First-principles data

Calculations on Co2AuSn [Pmmm] (under +1% of biaxial strain in the (100) plane ({110} on the underlying tetragonal axes)) with DFT-PBEsol yield an average DOS within approximately ±0.4 eV of the Fermi level of 1.059 states/eV per atom, a spin polarisation of the electronic states near the Fermi level of -46.31 % and a max. atomic spin moment ms of 0.671 Bohr magnetons.
With hybrid DFT (HSE06), we obtain for Cr at the Nb position (Cr_Nb) (site 1 of 2) in niobium trisulphide-I (1 in 8) a computed width of the largest electronic gap close to EF of 1.090 eV, a computed occupied-unoccupied gap of 1.090 eV, a total magnetization of the cell of 3 Bohr magnetons and a max. atomic spin moment ms of 2.893 Bohr magnetons. In experiments on undoped NbS3 (P-1), the band gap is 1.0 eV (photoconduction edge).
With HLE17, we obtain for a neutral At antisite on the Cd site (At_Cd) (site 1 of 2) in CdAt2 [R-3m] (24-atom cell) (remark: doubtful: the moment doesn't fit the electron count, so bands are partly filled on this k-mesh) a total magnetization of the cell of 1.474 Bohr magnetons and a max. atomic spin moment ms of 0.504 Bohr magnetons.
With DFT (r2SCAN), we obtain for Cd at the Al position (Cd_Al) (site 2 of 2) in ordered Ga0.4Al0.6N [Imm2] (1 in 15) a total magnetization of the cell of 1 Bohr magnetons and a max. atomic spin moment ms of 0.149 Bohr magnetons.